{"compound": "MgLa₂CoO₆", "space_group": "R-3", "method": "LMBJ", "maximum spin magnetic moment on a single atom [μB]": 0.683}
{"compound": "SrNi2V2O8", "space_group": "R-3", "method": "r2SCAN+rVV10", "maximum spin magnetic moment on a single atom [μB]": 1.617}
{"compound": "TlMnCl3", "space_group": "Pnma", "system": "(001) surface, 7.2 Å film", "method": "r2SCAN+rVV10", "maximum spin magnetic moment on a single atom [μB]": 4.513}
{"compound": "Mn2AlSi", "space_group": "I4/mmm", "system": "(100) surface, 3.7 Å film", "method": "DFT-HSE06", "maximum spin magnetic moment on a single atom [μB]": 3.960}
{"compound": "Fe₂AgS₃", "space_group": "P2₁/c", "method": "HISS", "maximum spin magnetic moment on a single atom [μB]": 3.072}
{"compound": "Rb3MnH5", "space_group": "I4/mcm", "method": "r2SCAN+rVV10", "remark": "not the ground state", "maximum spin magnetic moment on a single atom [μB]": 3.671}
{"compound": "CsFeF₄", "space_group": "P4/nmm", "method": "WC", "remark": "not the ground state", "maximum spin magnetic moment on a single atom [μB]": 4.191}
{"compound": "Ba₂MnB₂O₆ (100) surface", "space_group": "C2/m", "system": "film thickness 12.5 Å", "method": "DFT-r2SCAN", "remark": "not the ground state", "maximum spin magnetic moment on a single atom [μB]": 4.412}
{"compound": "HoH3O3", "space_group": "P63/m", "method": "DFT-r2SCAN", "maximum spin magnetic moment on a single atom [μB]": 3.891}
{"compound": "Mg₅NiO₆", "space_group": "C2/m", "method": "PBEsol+SOC", "maximum spin magnetic moment on a single atom [μB]": 1.520, "maximum absolute m_orb over all atomic sites [μB]": 0.132}
{"compound": "rubidium chloride (RbCl)", "space_group": "R3m", "system": "S_Cl (site 2 of 2), doped with 25% sulfur", "method": "rMGGAC", "remark": "doubtful: differences from other cells or methods may come from unequal k-meshes, smearings or other settings", "maximum spin magnetic moment on a single atom [μB]": 0.501}
{"compound": "α-silver aluminum oxide", "system": "Ta_Ag, 1 out of 7", "method": "DFT-PBEsol", "remark": "doubtful: differences from other cells or methods may come from unequal k-meshes, smearings or other settings", "maximum spin magnetic moment on a single atom [μB]": 0.567}
{"compound": "chalcopyrite silver aluminium sulfide", "system": "Re_Ag, 1 out of 8", "method": "DFT-PBEsol", "remark": "doubtful: differences from other cells or methods may come from unequal k-meshes, smearings or other settings", "maximum spin magnetic moment on a single atom [μB]": 0.914}
{"compound": "Rb₂MoOBr₅", "space_group": "I4mm", "method": "DFT-r2SCAN", "maximum spin magnetic moment on a single atom [μB]": 0.478}
{"compound": "K3NiO2", "space_group": "P42/mnm", "system": "(100) surface, 9.0 Å film", "method": "DFT-HSE06", "maximum spin magnetic moment on a single atom [μB]": 0.936}
{"compound": "LiCu₃TiTe₄", "space_group": "P-43m", "system": "Mn_Li, 1 out of 4", "method": "DFT-r2SCAN", "remark": "doubtful: the run may have ended in a false, metastable or unconverged electronic or spin state", "maximum spin magnetic moment on a single atom [μB]": 4.236}
{"compound": "BaAgVTe₃ (100) surface", "space_group": "P2₁/m", "system": "film thickness 7.8 Å", "method": "DFT-r2SCAN", "maximum spin magnetic moment on a single atom [μB]": 2.315}
{"compound": "H₄MnS₂Cl₂", "space_group": "C2/m", "method": "rev-vdW-DF2", "maximum spin magnetic moment on a single atom [μB]": 4.396}
{"compound": "NaFeAlH₆", "space_group": "P312", "system": "neutral Fᵢ, 72-atom supercell", "method": "mTASK", "remark": "doubtful: the cell's symmetry or starting geometry may have kept it from a lower structure", "maximum spin magnetic moment on a single atom [μB]": 0.191}
{"compound": "TbAgTe₂ (100) surface", "space_group": "P-42₁m", "system": "film thickness 3.5 Å", "method": "DFT-HSE06", "remark": "not the ground state", "maximum spin magnetic moment on a single atom [μB]": 5.889}
{"compound": "iron(II,III) sulfide (Fe₃S₄)", "space_group": "C2/m", "method": "DFT-HSE06", "maximum spin magnetic moment on a single atom [μB]": 1.832, "expt.": "Fe3S4 (Fd-3m): ordered moment 3 μB (for Fe, 10 K, neutron powder diffraction)"}
{"compound": "BaB₂VO₆", "space_group": "R-3", "method": "TASK", "maximum spin magnetic moment on a single atom [μB]": 1.110}
{"compound": "α-gallium(III) oxide", "system": "Re_Ga, 1 out of 16", "method": "r2SCAN+D3(BJ)", "remark": "doubtful: differences from other cells or methods may come from unequal k-meshes, smearings or other settings", "maximum spin magnetic moment on a single atom [μB]": 1.272}
{"compound": "Cs2NaCrF6", "space_group": "Fm-3m", "method": "DFT-PBEsol", "maximum spin magnetic moment on a single atom [μB]": 2.694}
{"compound": "V₃C (100) surface", "space_group": "Pmmn", "system": "film thickness 8.3 Å", "method": "DFT-r2SCAN", "remark": "doubtful", "maximum spin magnetic moment on a single atom [μB]": 1.339}
{"compound": "LiLa₂FeO₆", "space_group": "R-3", "method": "TASK", "remark": "not the ground state", "maximum spin magnetic moment on a single atom [μB]": 2.794}
{"compound": "Rb₂CdF₂Cl₂", "system": "(100) slab, about 9 Å thick, orientation given in the ordered crystal's axes, with copper in place of the outermost cadmium", "method": "DFT-r2SCAN", "maximum spin magnetic moment on a single atom [μB]": 0.680}
{"compound": "MgZn₂NiO₄", "space_group": "Cmmm", "method": "DFT (LDA)", "maximum spin magnetic moment on a single atom [μB]": 1.516}
{"compound": "NaTiAlTaO₆", "space_group": "R3", "method": "WC", "maximum spin magnetic moment on a single atom [μB]": 0.419}
{"compound": "inverse Heusler Fe₂CoGe", "system": "Li_Ge, 1 out of 8", "method": "DFT-PBEsol", "maximum spin magnetic moment on a single atom [μB]": 2.666}
{"compound": "ZnMoF₆", "space_group": "C2/m", "system": "two-dimensional structure, 1 layer thick", "method": "r2SCAN+rVV10", "maximum spin magnetic moment on a single atom [μB]": 1.259}
{"compound": "Cs₂Sr₂PAs", "space_group": "P4mm", "system": "Si_As, doped with 25% silicon", "method": "DFT-HSE06", "remark": "doubtful: differences from other cells or methods may come from unequal k-meshes, smearings or other settings", "maximum spin magnetic moment on a single atom [μB]": 0.475}